Simulation summary

Mo₂N (I4₁/amd, #141) was studied in PET-OMat-S (machine-learned potential), where its volume equals 12 Å³/atom. Experiment gives it a volume of 11.76 Å³/atom (diffraction).